DFT results

Compound  Method  Volume [Å³/atom]  experimental value
NiAs-type magnesium telluride  SevenNet-0+D3(BJ) (machine-learned potential)  25.8  MgTe (P63mc): volume 32.42 Å³/atom (diffraction)